Mo3NP in #63
functional: MACE-MPA-0 (machine-learned potential)
remark: doubtful: the cell is unstable against strain in DFT
Hill shear modulus: 74.88 GPa
Young's modulus (Voigt–Reuss–Hill average): 205.0 GPa
Poisson's ratio (Voigt–Reuss–Hill average): 0.369
polycrystalline longitudinal sound velocity: 6.376 km s⁻¹
v_t (polycrystal): 2.907 km s⁻¹
θ_D from the mean sound velocity: 420.6 K

InSnSb in #160
functional: PET-OMAD-S (machine-learned potential)
Hill shear modulus: 13.62 GPa
Young's modulus (Voigt–Reuss–Hill average): 36.06 GPa
C11: 48.04 GPa
C12: 26.08 GPa
C13: 28.78 GPa
C33: 43.58 GPa

carbon dioxide-I
functional: PET-OMat-S+D3(BJ) (machine-learned potential)
Hill shear modulus: 2.01 GPa
Young's modulus (Voigt–Reuss–Hill average): 5.48 GPa
C11: 8.15 GPa
C12: 5.81 GPa
C44: 2.89 GPa
Poisson's ratio (Voigt–Reuss–Hill average): 0.361
measured: Young's modulus 13.12 GPa (solid, 80 K), Poisson's ratio 0.26 (80 K)

YPd in #221
functional: MEAM (force field)
Hill shear modulus: 45.08 GPa
Young's modulus (Voigt–Reuss–Hill average): 118.6 GPa
total energy with respect to the Cmcm structure: -219.8 meV atom⁻¹
Poisson's ratio (Voigt–Reuss–Hill average): 0.316
polycrystalline longitudinal sound velocity: 4.647 km s⁻¹
v_t (polycrystal): 2.412 km s⁻¹

NiMg3 in #221
functional: PET-OMat-S (machine-learned potential)
Hill shear modulus: 26.59 GPa
Young's modulus (Voigt–Reuss–Hill average): 69.71 GPa
C11: 72.43 GPa
C12: 55.90 GPa
C44: 55.01 GPa
Poisson's ratio (Voigt–Reuss–Hill average): 0.311

KBa2PtO6 in #123
functional: SevenNet-0 (machine-learned potential)
Hill shear modulus: 34.06 GPa
Young's modulus (Voigt–Reuss–Hill average): 88.56 GPa
C11: 143.7 GPa
C12: 23.66 GPa
C13: 47.42 GPa
C33: 141.8 GPa

Mn3Ir2PdNi6 in #25
functional: PET-OMat-S (machine-learned potential)
Hill shear modulus: 96.06 GPa
Young's modulus (Voigt–Reuss–Hill average): 243.1 GPa
Poisson's ratio (Voigt–Reuss–Hill average): 0.265
polycrystalline longitudinal sound velocity: 5.152 km s⁻¹
v_t (polycrystal): 2.913 km s⁻¹
θ_D from the mean sound velocity: 417.6 K

Ta2VN3 in #174
functional: PET-OMat-S (machine-learned potential)
Hill shear modulus: 149.0 GPa
Young's modulus (Voigt–Reuss–Hill average): 379.9 GPa
C11: 461.6 GPa
C12: 213.1 GPa
C13: 149.0 GPa
C33: 583.5 GPa

C7H6FN3O4S2 in #1
functional: rVV10
Hill shear modulus: 6.46 GPa
Young's modulus (Voigt–Reuss–Hill average): 16.99 GPa
Poisson's ratio (Voigt–Reuss–Hill average): 0.314

Hg2MgO3 in #36
functional: DFT (PBEsol)
Hill shear modulus: 11.99 GPa
Young's modulus (Voigt–Reuss–Hill average): 34.61 GPa
Poisson's ratio (Voigt–Reuss–Hill average): 0.443
polycrystalline longitudinal sound velocity: 3.705 km s⁻¹
v_t (polycrystal): 1.188 km s⁻¹
θ_D from the mean sound velocity: 161.8 K

Ca2AlNbO6 in Fm-3m, on the lattice of Sr2AlNbO6
functional: BEEF-vdW
Hill shear modulus: 88.76 GPa
Young's modulus (Voigt–Reuss–Hill average): 219.8 GPa
C11: 241.6 GPa
C12: 89.27 GPa
C44: 98.31 GPa

ordered In0.5Al1.5O3 in #12
functional: SevenNet-0 (machine-learned potential)
Hill shear modulus: 74.11 GPa
Young's modulus (Voigt–Reuss–Hill average): 188.7 GPa
Poisson's ratio (Voigt–Reuss–Hill average): 0.273
polycrystalline longitudinal sound velocity: 7.358 km s⁻¹
v_t (polycrystal): 4.112 km s⁻¹
θ_D from the mean sound velocity: 611.8 K

ordered Zr0.5Hf0.5PdSi2 in #6
functional: PET-OMAD-S (machine-learned potential)
Hill shear modulus: 40.90 GPa
Young's modulus (Voigt–Reuss–Hill average): 111.9 GPa
Poisson's ratio (Voigt–Reuss–Hill average): 0.368
polycrystalline longitudinal sound velocity: 5.003 km s⁻¹
v_t (polycrystal): 2.289 km s⁻¹
θ_D from the mean sound velocity: 306.0 K

Cu4Ag3Sn3 in #156
functional: MACE-MPA-0 (machine-learned potential)
Hill shear modulus: 7.34 GPa
Young's modulus (Voigt–Reuss–Hill average): 21.25 GPa
C11: 73.09 GPa
C12: 71.59 GPa
C13: 54.48 GPa
C33: 95.88 GPa

chalcopyrite cadmium tin arsenide in #122
functional: PET-MAD-S 1.6 (machine-learned potential)
Hill shear modulus: 21.89 GPa
Young's modulus (Voigt–Reuss–Hill average): 57.83 GPa
C11: 71.94 GPa
C12: 45.45 GPa
C13: 44.88 GPa
C33: 70.28 GPa
measured: Young's modulus 75.3 GPa

Sr4Bi2S in #139
functional: DFT (PBEsol)
Hill shear modulus: 19.99 GPa
Young's modulus (Voigt–Reuss–Hill average): 50.17 GPa
Poisson's ratio (Voigt–Reuss–Hill average): 0.255
polycrystalline longitudinal sound velocity: 3.427 km s⁻¹
v_t (polycrystal): 1.966 km s⁻¹

HfPt3 in Pm-3m, on the lattice of CrPt3
functional: MACE-MPA-0 (machine-learned potential)
Hill shear modulus: 152.8 GPa
Young's modulus (Voigt–Reuss–Hill average): 401.9 GPa
C11: 515.7 GPa
C12: 284.4 GPa
C44: 184.2 GPa
Poisson's ratio (Voigt–Reuss–Hill average): 0.315

IrAgZnGa in #216
functional: PET-OMat-S (machine-learned potential)
Hill shear modulus: 28.40 GPa
Young's modulus (Voigt–Reuss–Hill average): 79.89 GPa
C11: 151.2 GPa
C12: 137.7 GPa
C44: 65.79 GPa
Poisson's ratio (Voigt–Reuss–Hill average): 0.406

Mo2Ag2CuAl3 in #99
functional: EAM (force field)
Hill shear modulus: 31.30 GPa
Young's modulus (Voigt–Reuss–Hill average): 84.67 GPa
C11: 121.9 GPa
C12: 87.71 GPa
C13: 82.32 GPa
C33: 114.9 GPa

Hf3Zr3RuBi2 in #189
functional: SevenNet-l3i5 (machine-learned potential)
Hill shear modulus: 20.74 GPa
Young's modulus (Voigt–Reuss–Hill average): 58.43 GPa
C11: 138.8 GPa
C12: 111.5 GPa
C13: 94.06 GPa
C33: 109.8 GPa

PbSi6C3Ge4 in R3m
functional: PET-MAD-S 1.6 (machine-learned potential)
Hill shear modulus: 50.63 GPa
Young's modulus (Voigt–Reuss–Hill average): 129.5 GPa
C11: 165.3 GPa
C12: 60.48 GPa
C13: 55.42 GPa
C33: 211.5 GPa

FeNi2Au in #166
functional: PET-OMat-S (machine-learned potential)
Hill shear modulus: 45.82 GPa
Young's modulus (Voigt–Reuss–Hill average): 125.6 GPa
C11: 233.8 GPa
C12: 138.6 GPa
C13: 115.5 GPa
C33: 249.4 GPa

GeSeS in #10
functional: MACE-MPA-0 (machine-learned potential)
Hill shear modulus: 8.24 GPa
Young's modulus (Voigt–Reuss–Hill average): 23.54 GPa
Poisson's ratio (Voigt–Reuss–Hill average): 0.429
polycrystalline longitudinal sound velocity: 3.958 km s⁻¹
v_t (polycrystal): 1.395 km s⁻¹
θ_D from the mean sound velocity: 163.6 K

SrAuZn2Ga in #107
functional: PET-OMat-S (machine-learned potential)
Hill shear modulus: 19.07 GPa
Young's modulus (Voigt–Reuss–Hill average): 51.38 GPa
C11: 87.32 GPa
C12: 31.34 GPa
C13: 47.02 GPa
C33: 80.49 GPa